Calculated properties

Within MACE-MPA-0 (machine-learned potential), LuH2S2Cl in P21/m (remark: doubtful: it relaxed to a cell whose proportions differ from the given one's by over 8%) is found to have a lowest zone-center optical phonon frequency (negative if imaginary) of -27.26 cm-1.
VGa in Cmcm (under biaxial strain of +1.5% in the (001) plane) was studied in GAM, where its lowest zone-center optical phonon frequency (negative if imaginary) equals 38.81 cm-1.
Nb2As in I4/mmm was studied in DFT-HSE06, where its lowest zone-center optical phonon frequency (negative if imaginary) equals 86.94 cm-1.
MgHgZn2Se4 in P3m1 was studied in BEEF-vdW, where its lowest zone-center optical phonon frequency (negative if imaginary) equals 22.70 cm-1.
Within GFN1-xTB (tight binding), brookite TiO2 in Pbca (+4.5% shear strain between [100] and [001]) is found to have a lowest zone-center optical phonon frequency (negative if imaginary) of 84.69 cm-1.
Within DFT-PBEsol, YMgGa in P63mc (at 4 GPa) is found to have a lowest zone-center optical phonon frequency (negative if imaginary) of 61.43 cm-1.
Within DFT-r2SCAN, Co2InGe2 in P-3m1 is found to have a lowest zone-center optical phonon frequency (negative if imaginary) of 87.57 cm-1.
Within DFT-HSE06, YNiBi in P63/mmc is found to have a lowest zone-center optical phonon frequency (negative if imaginary) of -86.79 cm-1.
VCu2 in Cmcm was studied in MACE-MPA-0 (machine-learned potential), where its lowest zone-center optical phonon frequency (negative if imaginary) equals 115.0 cm-1.
Within DFT-r2SCAN, VO in P4/nmm is found to have a lowest zone-center optical phonon frequency (negative if imaginary) of 114.4 cm-1.
Ba3Mg2Cu2Bi4 in P-3m1 was studied in DFT-r2SCAN, where its lowest zone-center optical phonon frequency (negative if imaginary) equals 33.01 cm-1.
Li5AgCu4 in Cmmm (ε_[100] = -2.25%, uniaxial) was studied in MACE-MPA-0 (machine-learned potential), where its lowest zone-center optical phonon frequency (negative if imaginary) equals 58.72 cm-1.
IrPdCuGa in F-43m (+2% biaxial strain in the (001) plane, other dimensions held) was studied in rev-vdW-DF2, where its lowest zone-center optical phonon frequency (negative if imaginary) equals 119.4 cm-1.
Within vdW-DF-cx, Ba2ReH7 in Cm is found to have a lowest zone-center optical phonon frequency (negative if imaginary) of 34.99 cm-1.
Cu2MgSiTe4 in I-4 was studied in PET-MAD-S 1.6 (machine-learned potential), where its lowest zone-center optical phonon frequency (negative if imaginary) equals 53.22 cm-1.
Y4RuCo in I422 was studied in PET-OMat-S (machine-learned potential), where its lowest zone-center optical phonon frequency (negative if imaginary) equals 55.82 cm-1.
Within DFT-r2SCAN, Ba2AgAuO4 in C2/m (shear strain of +3.38% between the [100] and [001] directions) is found to have a lowest zone-center optical phonon frequency (negative if imaginary) of 41.79 cm-1.
Within DFT-r2SCAN, In2SiSTe2 in P3m1 is found to have a lowest zone-center optical phonon frequency (negative if imaginary) of 37.93 cm-1.
orthorhombic YAlO3 (ε_[100] = +2.4%, uniaxial) was studied in DFT-r2SCAN, where its lowest zone-center optical phonon frequency (negative if imaginary) equals 131.4 cm-1, its one-third of the trace of the high-frequency dielectric tensor equals 3.830 and its static refractive index n(0) averaged over directions equals 1.957. Experimentally, unstrained YAlO3 (Pnma) has a refractive index of 1.938 (at 589 nm). Experimentally, unstrained YAlO3 (orthorhombic distorted perovskite (Pbnm), Pnma) has an electronic permittivity of 3.625 (single crystal, along b, 300 K, spectroscopic ellipsometry).
Within PET-MAD-S 1.6 (machine-learned potential), BaLaH5 in C2/c is found to have a lowest zone-center optical phonon frequency (negative if imaginary) of -164.3 cm-1.
Within DFT-PBEsol, In2AlGaB2N6 in P1 (at 1.5 GPa) is found to have a lowest zone-center optical phonon frequency (negative if imaginary) of 116.7 cm-1, a one-third of the trace of the high-frequency dielectric tensor of 5.914 and a static refractive index n(0) averaged over directions of 2.432.
BaAuGe3 in I4mm was studied in MACE-MPA-0 (machine-learned potential), where its lowest zone-center optical phonon frequency (negative if imaginary) equals 68.25 cm-1.
HfZr3P2 in I4mm was studied in DFT-PBEsol, where its lowest zone-center optical phonon frequency (negative if imaginary) equals 99.76 cm-1, its phonon-limited in-plane resistivity ρab at room temperature equals 27.38 μΩ-cm, its phonon-limited electrical resistivity ρc at room temperature equals 51.37 μΩ-cm, its dimensionless electron–phonon coupling λel-ph equals 0.541 and its electron mean free path (EMFP) at room temperature equals 4.804 nm.
RuAl2 in Fddd (-1% biaxial strain in the (100) plane) was studied in DFT-r2SCAN, where its lowest zone-center optical phonon frequency (negative if imaginary) equals 131.4 cm-1.